{"formula": "scheelite-type NaO4I", "sg": "I41/a", "case": "+1% biaxial strain in the (001) plane", "xc": "HSE06@PBE", "calculated electronic band gap [eV]": 3.93}
{"formula": "ordered PtSSe0.5Te0.5", "sg": "P21/m, #11", "xc": "PBEsol", "calculated electronic band gap [eV]": 0.00}
{"formula": "Na2NiO3", "sg": "C2/m, #12", "xc": "CAM-B3LYP", "calculated electronic band gap [eV]": 5.55}
{"formula": "delafossite ScCuO2", "sg": "R-3m, #166", "case": "+4.5% (11-20) biaxial strain, out-of-plane dimension fixed", "xc": "PBEsol", "calculated electronic band gap [eV]": 2.03, "experimental value": "unstrained ScCuO2 (3-layer polytype, R-3m): optical gap 3.88 eV (powder, UV-vis absorption spectra)"}
{"formula": "BaZnO2", "sg": "P3121", "case": "-1% uniaxial strain along [0001]", "xc": "r²SCAN", "calculated electronic band gap [eV]": 2.89}
{"formula": "Al3PAs2", "sg": "P-3m1", "xc": "PBEsol", "calculated electronic band gap [eV]": 0.00}
{"formula": "3R-molybdenum disulfide", "sg": "R3m, #160", "xc": "r2SCAN+D3(BJ)", "calculated electronic band gap [eV]": 1.01}
{"formula": "DyFe3B2", "sg": "P6/mmm, #191", "case": "+6.75% [11-20]/[0001] shear strain", "xc": "PBEsol", "calculated electronic band gap [eV]": 0.00}
{"formula": "CaAu4In2", "sg": "I4/mmm", "xc": "PBEsol", "calculated electronic band gap [eV]": 0.00}
{"formula": "ordered Sr0.5Ca0.5CuAl3", "sg": "Amm2, #38", "xc": "HSE06", "calculated electronic band gap [eV]": 0.00}
{"formula": "oxide argyrodite Li6PO5Br", "case": "biaxially strained by +1.5% in the (001) plane", "xc": "DD-PBE0", "calculated electronic band gap [eV]": 8.57}
{"formula": "La2YScO6", "sg": "P21/c, #14", "xc": "HSEsol", "calculated electronic band gap [eV]": 6.06}
{"formula": "C3H9ClGe", "sg": "P21/m", "case": "on the lattice of C3H9ClSi", "xc": "CAM-B3LYP", "calculated electronic band gap [eV]": 9.80}
{"formula": "Sr8InN4", "sg": "R-3m, #166", "xc": "optPBE-vdW", "calculated electronic band gap [eV]": 0.00}
{"formula": "CdPb4Se5", "sg": "I4/mmm, #139", "case": "biaxially strained by +2% in the (110) plane", "xc": "PBEsol", "calculated electronic band gap [eV]": 0.24}
{"formula": "A15 Ta3Au", "sg": "Pm-3n, #223", "case": "ε_[110] = +2.4%, uniaxial", "xc": "r²SCAN", "calculated electronic band gap [eV]": 0.00, "experimental value": "unstrained Ta3Au (A15, Pm-3n): band gap 0 eV (a metal, no gap)"}
{"formula": "ditantalum boride", "sg": "I4/mcm, #140", "case": "+4.5% (001) biaxial strain, out-of-plane dimension fixed", "xc": "r²SCAN", "calculated electronic band gap [eV]": 0.00, "experimental value": "unstrained Ta2B (C16 (Al2Cu type), I4/mcm): band gap 0 eV (a metal, no gap)"}
{"formula": "Mo2Si", "sg": "P-31m, #162", "xc": "PBEsol", "calculated electronic band gap [eV]": 0.00}
{"formula": "Co3Si", "sg": "Pm-3m", "xc": "r2SCAN+SOC", "calculated electronic band gap [eV]": 0.00, "experimental value": "Co3Si (phase not stated): band gap 0 eV (metallic, no gap)"}
{"formula": "Cd5Sn2S7", "sg": "C2/m", "case": "at 2 GPa", "xc": "PBEsol", "calculated electronic band gap [eV]": 0.00}
{"formula": "V2Re7", "sg": "P-3m1, #164", "case": "-2.4% (0001) biaxial strain, out-of-plane dimension fixed", "xc": "HSE06", "calculated electronic band gap [eV]": 0.00}
{"formula": "C6H4Br2S", "sg": "P21/c", "case": "at 0.5 GPa", "xc": "HSE06+D3", "calculated electronic band gap [eV]": 3.58}
{"formula": "AlBN2", "sg": "R3m, #160", "xc": "QSGW", "calculated electronic band gap [eV]": 5.41}
{"formula": "alpha-zinc phosphide", "sg": "P42/nmc, #137", "case": "ε_[001] = +1.2%, uniaxial", "xc": "PBE0@PBE", "calculated electronic band gap [eV]": 1.82, "experimental value": "unstrained Zn3P2 (tetragonal, P42/nmc): band gap 1.5 eV (direct)"}